DFT results

| crystal | space group | functional | result | lab value |
|---|---|---|---|---|
| ZnGeN2 | #166 | mBEEF | mean atomic volume 9.5 Å^3/atom | ZnGeN2 (Pna21): volume = 11.40 Å³/atom (diffraction) |
| GaAlNP | #9 | PBEsol | lowest ω_opt(Γ) (< 0 if imaginary) 138.3 cm^-1; average ε∞ 8.366; directionally averaged long-wavelength refractive index 2.892 | - |